First-principles data

cubic Laves phase LaPt<sub>2</sub> | PBE | volume 20.3 Å³/atom; vs experiment: volume = 19.58 Å³/atom (diffraction)
cubic Mg<sub>2</sub>Ge, r2SCAN-optimized structure | HISS | theoretical least direct gap 2.08 eV; vs experiment: smallest direct gap = 1.6 eV (fluorite, Γ15 to Γ1 transition, from optical spectra)
LiOH (P4/nmm, tetragonal) | B3LYP | theoretical band gap 5.98 eV
2H-SnS2 (P-3m1) | BLYP (remark: it relaxed far from the starting structure; the highest of several in any direction) | LO phonon at Γ 320 cm⁻¹
KInS<sub>2</sub> (C2/c, monoclinic) | vdW-DF-cx | lattice constant a 10.992 Å | lattice constant b 10.994 Å | lattice constant c 15.057 Å | cell angle β 100.61 degrees
chalcopyrite CuGaS<sub>2</sub> (I-42d, tetragonal), at the r2SCAN+rVV10 geometry | r²SCAN (remark: of the electrons alone, at long wavelengths) | refractive index 2.72 | birefringence 0.00866; vs experiment: refractive index = 2.67 (chalcopyrite), size of the birefringence = 0.0057 (ne < no)
γ′-Ni3Al (Pm-3m) | PBEsol | spin moment of Ni 0.26 μB; vs experiment: ordered moment = 0.075 μB (cubic Cu3Au type (L1_2), for Ni, magnetisation)
NaCl | SCAN | longitudinal speed of sound 4.98 km/s | transverse speed of sound 2.89 km/s | Debye temperature 340 K; vs experiment: longitudinal speed of sound = 4.549 km/s (halite), transverse speed of sound = 2.58 km/s (halite), Debye temperature = 280 K (calorimetric, Debye fit near T = 0.3 theta)
Li2WO4 (R-3) | vdW-DF3-opt2 | theoretical least direct gap 5.09 eV
BaCuSeF (P4/nmm) | PBEsol | energy of formation -2.05 eV/atom
CuNb<sub>3</sub>O<sub>8</sub> (P2<sub>1</sub>/c, monoclinic) | r²SCAN+rVV10 | lattice constant a 7.485 Å | lattice constant b 5.038 Å | lattice constant c 15.245 Å | cell angle β 107.43 degrees; vs experiment: a = 7.536 Å (powder X-ray diffraction, on the paper's own axes)
cubic perovskite CsCaCl<sub>3</sub> (Pm-3m, cubic) | HSE06+D3 | volume 30.7 Å³/atom
CrB-type ScSi | revTPSS | volume 17.8 Å³/atom
cubic elpasolite Cs<sub>2</sub>KMnF<sub>6</sub> | PBE+U | spin moment of Mn 3.33 μB
ilmenite NaBiO3 (R-3) | vdW-DF2 | energy of formation -1.32 eV/atom
heazlewoodite (Ni<sub>3</sub>S<sub>2</sub>) | PBE0 | volume 13.1 Å³/atom; vs experiment: volume = 13.50 Å³/atom (diffraction)
trirutile ZnTa<sub>2</sub>O<sub>6</sub> | PBE0 | energy of formation -2.66 eV/atom
rock salt PrAs | PBEsol (remark: 4f levels left out) | theoretical band gap 0.00 eV
stibnite Sb<sub>2</sub>S<sub>3</sub> | optB88-vdW | bulk modulus 29 GPa; vs experiment: bulk modulus = 27.2 GPa (300 K, synchrotron powder XRD)
BiCdO<sub>2</sub>Cl (P2<sub>1</sub>/m, monoclinic) | r²SCAN | lattice constant a 6.122 Å | lattice constant b 4.153 Å | lattice constant c 7.612 Å | cell angle β 100.81 degrees; vs experiment: a = 7.588, b = 4.14, c = 6.059 Å (293 K, powder X-ray diffraction, on the paper's own axes)
Fe<sub>3</sub>Si (Fm-3m, cubic) | r²SCAN | lattice constant a 5.617 Å; vs experiment: a = 5.655 Å (BiF3 type (D03))
3C-SiC | HSEsol | static permittivity 9.6; vs experiment: static permittivity = 10 (3C)
orthorhombic LaFeO<sub>3</sub> (Pnma, orthorhombic) | PBE+U | energy of formation -2.76 eV/atom; vs experiment: formation enthalpy = -1351 kJ/mol (compiled experimental thermochemistry)
YCl<sub>3</sub> (C2/m, monoclinic) | SCAN | volume 31.4 Å³/atom; vs experiment: volume = 31.05 Å³/atom (diffraction)